Calculated properties

## Mg4InPSe4 (space group P3m1)
r²SCAN+rVV10 results
cell volume per atom: 25.9 Å3/atom

## Sn(OH)Br (space group P3)
r²SCAN+rVV10 results
cell volume per atom: 19.2 Å3/atom

## MgMn2NiAs2 (space group P-4m2)
r2SCAN meta-GGA results
cell volume per atom: 17.1 Å3/atom

## Ti2Nb7WTe4Se12 (space group P-6m2)
r2SCAN meta-GGA results
cell volume per atom: 21.8 Å3/atom

## CuPtCo₆ (space group #225)
r2SCAN meta-GGA results
cell volume per atom: 11.6 Å3/atom

## Sc₂CuO₄ (space group #13)
r2SCAN meta-GGA results
cell volume per atom: 12.8 Å3/atom

## ZrC₂N₄ (space group #60)
r²SCAN+rVV10 results
cell volume per atom: 9.5 Å3/atom

## Co2AlGe (space group P-6m2)
r2SCAN meta-GGA results
cell volume per atom: 12.4 Å3/atom

## LaBi3O6 (space group Cmcm)
r²SCAN+rVV10 results
cell volume per atom: 17.5 Å3/atom

## Ti₆Pb₅GeO₁₈ (space group #99)
r²SCAN+rVV10 results
cell volume per atom: 12.8 Å3/atom

## AlBiO₃ (space group #2)
r2SCAN meta-GGA results
cell volume per atom: 15.0 Å3/atom

## Sn9S19 (space group R3m), no spin
r²SCAN+rVV10 results
cell volume per atom: 26.1 Å3/atom

## GaCo₂B (space group #164)
r2SCAN meta-GGA results
cell volume per atom: 10.5 Å3/atom

## FePO₄ (space group #112)
r²SCAN+U results
cell volume per atom: 13.1 Å3/atom
expt.: FePO4 (P3121): volume 13.73 Å³/atom (diffraction)

## NiAuO₅N (space group #61)
r²SCAN+rVV10 results
cell volume per atom: 12.0 Å3/atom

## MoV₂O₇ (space group #4)
HSE06+D3 results
cell volume per atom: 10.3 Å3/atom

## Ni₅MgSc (space group #160)
r2SCAN meta-GGA results
cell volume per atom: 12.8 Å3/atom

## Co₄Fe₃Lu₂B₃ (space group #191)
r2SCAN meta-GGA results
cell volume per atom: 11.5 Å3/atom

## PmPb₃NaO₅ (space group #2)
r2SCAN meta-GGA results
cell volume per atom: 19.9 Å3/atom

## GeSiTe₃ (space group #162), spin polarisation off
r²SCAN+rVV10 results
cell volume per atom: 29.0 Å3/atom

## AlNaSi₅ (space group #36)
LAK results
cell volume per atom: 20.3 Å3/atom

## MgSO₃·5H₂O (space group #1)
r²SCAN+rVV10 results
cell volume per atom: 8.6 Å3/atom

## In₂Co₃P₄ (space group #115)
r²SCAN+rVV10 results
cell volume per atom: 17.9 Å3/atom

## TaTe₂ (space group #12), spin polarisation off
r²SCAN+rVV10 results
cell volume per atom: 26.6 Å3/atom

## Rb2SnO3 (space group Cmcm)
HSE06 hybrid DFT results
cell volume per atom: 19.3 Å3/atom

## SrSn4 (space group R-3m)
r²SCAN+rVV10 results
cell volume per atom: 33.7 Å3/atom
expt.: SrSn4 (Cmcm): volume 28.32 Å³/atom (293 K, diffraction)

## Co3Ni (space group Pmmn)
r2SCAN meta-GGA results
cell volume per atom: 10.6 Å3/atom

## Cr₃NaK₂H₁₂ (space group #53)
r2SCAN meta-GGA results
cell volume per atom: 11.3 Å3/atom

## In₂PtGeS₅ (space group #63)
r²SCAN+rVV10 results
cell volume per atom: 20.5 Å3/atom

## Ga₂O₅Se (space group #2)
r²SCAN+rVV10 results
cell volume per atom: 11.8 Å3/atom

## WNbO₄ (space group #109)
r²SCAN+U results
cell volume per atom: 12.0 Å3/atom

## Ta2MoN5 (space group Pma2)
r2SCAN meta-GGA results
cell volume per atom: 12.6 Å3/atom